Computed values

Crystal & Space group & Theory & Result & lab value \\
\hline
FeAlO3 & R-3 & hybrid DFT (HSE06) & V/N 9.3 Å^3/atom & FeAlO3 (Pna21): volume = 9.82 Å³/atom (30 K, diffraction) \\
monoclinic Rb2Mn2C12O12·2H2O & P21/c & DFT (r2SCAN) & enthalpy of formation -1.12 eV atom⁻¹ & - \\